Simulation summary

[MACE-MPA-0 (machine-learned potential)] L1₂-ordered AgPd3, ε_biax = -2.25% in the (001) plane, all other strains zero: lowest q = 0 optical phonon frequency ν_opt (minus sign if imaginary) = 132.9 cm-1
[GGA-PBEsol] InZnAgMn [P4mm, tetragonal], -2.25% strain along [110], no Poisson relaxation (remark: doubtful: it relaxed to a cell whose proportions differ from the given one's by over 8%): lowest q = 0 optical phonon frequency ν_opt (minus sign if imaginary) = 75.82 cm-1
[LDA] ZrS3 [P2_1/m, monoclinic], uniaxial strain ∥ [100]: +2%: strain energy Es = 2.601 meV per atom, tension-positive uniaxial stress = 2.065 GPa
[r²SCAN] CuSi [Immm, orthorhombic], at 7.5 gigapascals: density of states within about 0.2 eV of the Fermi energy = 0.232 states/eV per atom
[HSE] Rb2GeAs2 [Ibam, orthorhombic]: formation energy from the elements = -0.5 eV/atom
[GGA-PBEsol] CdMg2N2 [I4/mmm, tetragonal] (remark: without LO-TO splitting): ω_max(Γ) = 612 cm-1
[GGA-PBEsol] VAu [P4/nmm], at 8 GPa: cell volume per atom = 14 Å^3/atom
[PET-OMat-S (machine-learned potential)] IrSrAs [P6_3/mmc, hexagonal]: single-crystal elastic constant C44 = 25.41 GPa, Poisson's ratio (Voigt–Reuss–Hill average) = 0.351, aggregate compressional wave velocity VP = 3.736 km/s, vt (polycrystal) = 1.791 km/s, Debye temperature from elastic constants = 208.1 K
[HSE12] ScTaC2 [R-3m]: calculated VBM–CBM gap = 0.0 eV
[GGA-PBEsol] Y2Cu2GeSn [P3m1] (remark: without LO-TO splitting): ω_max(Γ) = 214 cm-1
[GGA-PBEsol] IrSrGe2 [R-3m, rhombohedral]: lowest q = 0 optical phonon frequency ν_opt (minus sign if imaginary) = 66.63 cm-1
[HSE] Au6PdLi [I4/mmm, tetragonal]: cell volume per atom = 17 Å^3/atom
[SCAN] ordered Mg0.875Zn0.125 [P-6m2, hexagonal] (remark: doubtful: the k-mesh, or the interpolation on it, may be too coarse): density of states within about 0.2 eV of the Fermi energy = 0.282 states/eV per atom
[r²SCAN] SnPb3Te4 [R-3m, rhombohedral]: mass density = 7.581 g/cm^3, mean nearest-neighbour (NN) spacing = 3.238 Å, unit-cell edge length a = 4.590 Å, lattice parameter c = 45.04 Å, average Te-site bond length (6 nearest neighbors) = 3.248 Å
[PBEsol+U] WSc6O12 [R-3, rhombohedral]: calculated VBM–CBM gap = 3.1 eV
[r2SCAN+D3(BJ)-ATM] MgK2SiS4 [I-42m, tetragonal]: mean electronic dielectric constant ε∞ = 3.854, direction-averaged n(0) = 1.963, Δn (ne − no) = 0.095
[vdW-DF-cx] ZnRu2W [Fm-3m, cubic], at 10 gigapascals: density of states within about 0.2 eV of the Fermi energy = 0.153 states/eV per atom, ⟨vF⟩ = 5.332 10⁵ m/s
[LDA] PtMn2W [P4/mmm, tetragonal], uniaxial strain ∥ [110]: +0.8%: calculated VBM–CBM gap = 0.0 eV
[r2SCAN+rVV10] ZnPb2HgTe4 [C2/m, monoclinic] (remark: doubtful: it includes the strain energy of another functional's geometry): formation energy from the elements = -0.3 eV/atom
[r²SCAN] Sc4O2SbTe [P-6m2]: density of states within about 0.2 eV of the Fermi energy = 0.390 states/eV per atom
[r²SCAN] Al2Ga2As3Sb [Amm2, orthorhombic]: orientationally averaged effective hole mass (harmonic average) = 0.173 m_0
[r2SCAN+D3(BJ)] PtPdS4 [P2/m, monoclinic]: mass density = 6.545 g/cm^3, mean nearest-neighbour (NN) spacing = 2.384 Å, mean Pd–neighbor distance (6 nearest neighbors) = 2.392 Å, mean Pt–neighbor distance (6 nearest neighbors) = 2.384 Å
[HSEsol] scheelite VScO4 (remark: without LO-TO splitting): ω_max(Γ) = 881 cm-1 [lab value: highest zone-centre phonon = 826.1 cm⁻¹ (powder, Raman)]
[GGA-PBEsol] Sn2Ba3O7 [Cmmm, orthorhombic]: lowest q = 0 optical phonon frequency ν_opt (minus sign if imaginary) = 22.35 cm-1, mean electronic dielectric constant ε∞ = 4.560, direction-averaged n(0) = 2.135